At the rev-vdW-DF2 level, SnPbO2 [No. 11] shows an atomic volume of 19.2 Å³ per atom.
Experiment gives GaTe (C2/m) a volume of 29.94 Å³/atom (diffraction). At the r²SCAN+D3(BJ) level, β-GaTe shows an atomic volume of 30.4 Å³ per atom.
Experimentally, AlCuO2 (R-3m) has a volume of 10.04 Å³/atom (diffraction). At the MACE-MPA-0 (machine-learned potential) level, β-AlCuO2 shows an atomic volume of 11.4 Å³ per atom.
At the DFT-PBEsol level, HfTiO4 [P21212] shows an atomic volume of 11.2 Å³ per atom.
At the DFT-PBE level, ordered LaNi2Si0.5Ge1.5 [No. 38] shows an atomic volume of 17.6 Å³ per atom.
At the SevenNet-0 (machine-learned potential) level, MnNb2 [No. 164] shows an atomic volume of 16.2 Å³ per atom.
According to DFT (r2SCAN), GaIn2Te2Se [No. 156] has an atomic volume of 27.2 Å³ per atom.
At the DFT-PBEsol level, SnCdLi [No. 194] shows an atomic volume of 21.8 Å³ per atom.
According to DFT-PBE, Ag2Sc [No. 139] has an atomic volume of 19.0 Å³ per atom.
According to DFT-PBEsol, Ta2TiC3 [Immm] has an atomic volume of 10.6 Å³ per atom.
In the lab, Ti2N (I41/amd) shows a volume of 12.58 Å³/atom (diffraction). At the SevenNet-l3i5 (machine-learned potential) level, delta′-Ti2N shows an atomic volume of 12.8 Å³ per atom.
At the PET-OMat-S (machine-learned potential) level, Ba2KAsBr2 [No. 38] shows an atomic volume of 39.7 Å³ per atom.
At the MACE-MPA-0+D3(BJ) (machine-learned potential) level, MoW2Si6 [No. 21] shows an atomic volume of 13.1 Å³ per atom.
In experiments on Ti (P63/mmc), the volume is 17.66 Å³/atom (diffraction). At the RPBE level, Ti [No. 225] shows an atomic volume of 17.8 Å³ per atom.
At the DFT-PBE level, PtSeTe [No. 156] shows an atomic volume of 23.3 Å³ per atom.
According to MACE-MPA-0 (machine-learned potential), ordered Zr0.5Hf0.5O2 [No. 65] has an atomic volume of 13.0 Å³ per atom.